* Ge3Si (No. 187): PET-OMAD-S (machine-learned potential) volume per atom 22.0 Å³/atom
* PbTiO3 (PTO) (No. 38): LDA volume per atom 12.0 Å³/atom; vs experiment: PbTiO3 (P4mm): volume 12.62 Å³/atom (298 K, diffraction)